Simulation summary

monoclinic GeSnW (space group C2/m) by PET-OMAD-S (machine-learned potential) => mean atomic volume 17.1 Å³ per atom
orthorhombic Al2As3Ga2Sb (space group Fmm2) by GGA-PBE => mean atomic volume 25.1 Å³ per atom
monoclinic Al2GaInN6Sc2 (space group Cm) by GGA-PBEsol => mean atomic volume 12.6 Å³ per atom
triclinic GeN4O2Si2Zr (space group P1) by MACE-MPA-0 (machine-learned potential) => mean atomic volume 13.9 Å³ per atom
monoclinic NiPd3 (space group C2/c) by MACE-MPA-0 (machine-learned potential) => mean atomic volume 14.4 Å³ per atom
monoclinic GeMn2Si (space group P21) by GGA-PBE => mean atomic volume 12.2 Å³ per atom
tetragonal Pb2SSe (space group P4/mmm) by r²SCAN => mean atomic volume 28.2 Å³ per atom
AuAg3 (space group P63/mmc) by PET-MAD-S 1.6 (machine-learned potential) => mean atomic volume 17.6 Å³ per atom
monoclinic Bi3SbTe6 (space group Pm) by rev-vdW-DF2 => mean atomic volume 34.3 Å³ per atom
InGa2AlSb4 (space group Cm) by r²SCAN => mean atomic volume 30.5 Å³ per atom
monoclinic Ge2Si2TiZr (space group C2) by GGA-PBEsol => mean atomic volume 15.8 Å³ per atom
trigonal C2SiTa (space group P3m1) by GGA-PBE => mean atomic volume 12.5 Å³ per atom
MnP-type nickel germanide by GGA-PBE => mean atomic volume 13.7 Å³ per atom; vs lab value: volume 13.40 Å³/atom (diffraction)
orthorhombic CrN2W (space group Pmm2) by PET-OMat-S (machine-learned potential) => mean atomic volume 9.3 Å³ per atom
Pb2GeSiO8 (space group C2/m) by SevenNet-0 (machine-learned potential) => mean atomic volume 11.6 Å³ per atom
ScAl3N4 (space group P3m1) by r²SCAN => mean atomic volume 11.4 Å³ per atom
GaGe2NaO6 pyroxene by GGA-PBEsol => mean atomic volume 11.5 Å³ per atom; vs lab value: volume 11.46 Å³/atom (293 K, diffraction)
trigonal MoN2V (space group P-3m1) by PET-OMAD-S (machine-learned potential) => mean atomic volume 9.1 Å³ per atom
tetragonal CoCuP2Y (space group I-4m2) by GGA-PBE => mean atomic volume 14.5 Å³ per atom
rhombohedral AuCuLi4Sb2 (space group R3m) by GGA-PBEsol => mean atomic volume 16.2 Å³ per atom
LaYO3 (space group P-3m1) by MACE-MPA-0 (machine-learned potential) => mean atomic volume 15.2 Å³ per atom
orthorhombic CuF4In (space group Cmmm) by BLYP => mean atomic volume 15.0 Å³ per atom
monoclinic Ge2O12SiSn3 (space group P2) by r²SCAN => mean atomic volume 16.0 Å³ per atom
cubic CN3Sc4 (space group Pm-3m) by GGA-PBE => mean atomic volume 11.8 Å³ per atom
zinc-blende aluminum arsenide (space group F-43m) by r²SCAN => mean atomic volume 22.9 Å³ per atom; vs lab value: volume 22.67 Å³/atom (diffraction)
orthorhombic MoNW (space group Imma) by MACE-MPA-0 (machine-learned potential) => mean atomic volume 12.2 Å³ per atom
cubic Ge5Si3 (space group P-43m) by GGA-PBEsol => mean atomic volume 21.6 Å³ per atom
CsCNS (space group Pnma) by PET-OMat-S (machine-learned potential) => mean atomic volume 28.4 Å³ per atom; vs lab value: volume 26.31 Å³/atom (diffraction)
orthorhombic CoFe2 (space group Fmmm) by SevenNet-0 (machine-learned potential) => mean atomic volume 11.0 Å³ per atom
Cs2PdBr4 (space group P4/mmm) by r²SCAN => mean atomic volume 42.9 Å³ per atom
rhombohedral InN2Sc (space group R-3m) by GGA-PBE => mean atomic volume 12.2 Å³ per atom
monoclinic AlAsGa4P3Sb (space group Cm) by GFN1-xTB (tight binding) => mean atomic volume 23.4 Å³ per atom